Simulation summary

With PBE+D3(BJ), we obtain for Ag2HgGe (F-43m) a density of states within about 0.2 eV of the Fermi energy of 0.421 states/eV per atom and an avg. Fermi velocity v_F of 8.586 10⁵ m/s.

With DFT (PBE), we obtain for Mn2AlSb (P21) a density of states within about 0.2 eV of the Fermi energy of 0.511 states/eV per atom, a spin polarization near the Fermi level of -42.50 % and a largest single-site spin moment (m_max) of 2.346 μB.

With PET-OMat-S (machine-learned potential), we obtain for As₃Sb (Pm) a Hill-averaged shear modulus G_H of 27.60 GPa, a VRH Young's modulus of 67.67 GPa, a Poisson's ratio (Voigt–Reuss–Hill average) of 0.226, a speed of sound (longitudinal, polycrystalline) of 3.662 km/s, a polycrystalline shear wave velocity of 2.179 km/s and a Debye temperature from elastic constants of 246.5 K.

Calculations on BeBr2 (P3121) with DFT (PBE) (remark: without LO-TO splitting) yield a highest-frequency Γ mode without LO–TO splitting of 519 cm-1. Experimentally, BeBr2 (Ibam) has a highest zone-centre phonon of 585 cm⁻¹ (powder, Raman spectroscopy).

With PET-OMat-S (machine-learned potential), we obtain for HfRuN₂ (P6̄m2) a cell volume per atom of 11.0 Å³/atom.

Calculations on Cs₄PbSnSe₆ (Cm) (ε_biax = +2% in the (001) plane) with DFT (PBE) yield a maximum first-shell bond length around cesium of 4.562 Å and a strain along the (001) plane normal of -1.292 %.

Calculations on YScGaN₃ (P3m1) with B3LYP yield a calculated direct gap E_g,dir of 3.383 eV.

With rVV10, we obtain for alpha-beryllium chloride (ε_biax = -2% in the (100) plane) a calculated electronic band gap of 6.18 eV.

With DFT (PBEsol), we obtain for GaVC₂ (Cm) (ε_biax = +3% in the (001) plane) a strain energy of 17.14 meV per atom and a half-trace of the in-plane stress tensor (compression negative) of 7.639 GPa.

Calculations on TiMoN2 (P3m1) with SevenNet-l3i5 (machine-learned potential) (remark: without LO-TO splitting) yield a highest-frequency Γ mode without LO–TO splitting of 666 cm-1.

Calculations on LiLaW2O8 (I-4) with HSE06@PBE yield a calculated direct gap E_g,dir of 5.939 eV.

Calculations on W₂MoGeSi₅ (Cm) (ε_biax = +3% in the (100) plane) with DFT (PBEsol) yield a calculated electronic band gap of 0.00 eV.

With DFT (PBE), we obtain for ordered Si₀.₅Sn₀.₅ (P3m1) a density of states within about 0.2 eV of the Fermi energy of 0.172 states/eV per atom.

Calculations on ordered Cu₂Sn₀.₅Si₀.₅O₄ (F4̄3m) with SevenNet-l3i5 (machine-learned potential) yield a minimum optical phonon frequency ω_min at the Γ point (imaginary modes negative) of -89.13 cm-1.

Calculations on a 2D sheet of BiSb₃Se₃Te₃ with WC (remark: doubtful: it includes the strain energy of another functional's geometry) yield a ΔE_f of -0.17 eV per atom.

With DFT (PBE), we obtain for Mn2PBr (Cm) (-1% uniaxial strain along [100]) a lattice parameter a of 6.726 Å, a lattice parameter b of 3.640 Å, a length of lattice vector c of 6.497 Å, a mass per unit volume of 4.624 g/cm³, a mean nearest-neighbour distance of 2.392 Å and a d_min(P–first shell) of 2.321 Å.

With PW91, we obtain for ordered Mg₀.₅Zn₀.₅O (Pmn2₁) (uniaxially strained by -1.6% along [001]) a calculated direct gap E_g,dir of 1.706 eV. As measured, Mg0.5Zn0.5O (alloy, P63mc) has a band gap of 4.5 eV (film).

Calculations on V₃WS₄Se₄ (P6̄m2) with DFT (PBE) yield a magnetic moment of 0.20 Bohr magnetons per atom.

With vdW-DF-cx, we obtain for rock-salt cobalt(II) oxide (Fm3̄m) (remark: not the ground state) a cell volume per atom of 9.0 Å³/atom. In experiments on CoO (Fm-3m), the volume is 9.65 Å³/atom (diffraction).

Calculations on ilmenite-type zinc metagermanate (R3̄) ((101̄0) biaxial strain, ε_∥ = +1%, ε_⊥ = 0) with PET-OMAD-S (machine-learned potential) yield a strain energy of 2.393 meV per atom and a half-trace of the in-plane stress tensor (compression negative) of 3.790 GPa.

Calculations on ordered InSe₀.₅S₀.₅ (P6̄m2) with PBE0@PBE yield a calculated electronic band gap of 1.74 eV.

Calculations on strontium titanate (P6₃/mmc) (uniaxially strained by -1% along [11̄00]) with MACE-MPA-0+D3(BJ) (machine-learned potential) yield a cell volume per atom of 12.4 Å³/atom. As measured, unstrained SrTiO3 (Pm-3m) has a volume of 11.91 Å³/atom (diffraction).

Calculations on CuAl₃ (C2/m) (uniaxially strained by +2.4% along [100]) with RPBE (remark: without LO-TO splitting) yield a highest-frequency Γ mode without LO–TO splitting of 352 cm-1.

With DFT (PBE), we obtain for PbBi2SnO6 (R32) (at 6 GPa) a calculated direct gap E_g,dir of 0.802 eV.

With PBE+D3, we obtain for ordered Sn₀.₅Si₀.₅O₂ (P4̄2₁m) ((001) biaxial strain, ε_∥ = +1.5%, ε_⊥ = 0) a calculated direct gap E_g,dir of 1.306 eV.

Calculations on Ag3Sb (P-6m2) (-2% biaxial strain in the (0001) plane) with vdW-DF2 (remark: doubtful) yield a density of states within about 0.2 eV of the Fermi energy of 0.366 states/eV per atom and an avg. Fermi velocity v_F of 9.520 10⁵ m/s.

Calculations on ScPb₂PS₆ (Fm3̄m) (under 4 GPa pressure) with vdW-DF2 yield a density of states within about 0.2 eV of the Fermi energy of 0.602 states/eV per atom.

Calculations on lithium tantalate (Cmcm) with r²SCAN+rVV10 yield a calculated direct gap E_g,dir of 4.339 eV. Experiment gives LiTaO3 (R3c) a smallest direct gap of 4.9 eV (298 K).

With PBE0@PBE, we obtain for ordered Ta₀.₅Nb₀.₅N (C2) (uniaxially strained by -2.4% along [100]) a calculated electronic band gap of 1.75 eV.

Calculations on strontium hafnium sulfide (P4mm) with DFT (PBEsol) (remark: doubtful) yield a direction-averaged hole mass m_h (harmonic mean) of 0.765 m_0.

With DFT (PBEsol), we obtain for KLaTi2Se6 (P4/mmm) (on the lattice of KLaHf2Se6) a density of states within about 0.2 eV of the Fermi energy of 0.404 states/eV per atom.

With DFT (r2SCAN), we obtain for PbCdSSe (R3m) (remark: doubtful: it includes the strain energy of another functional's geometry) a ΔE_f of -0.66 eV per atom.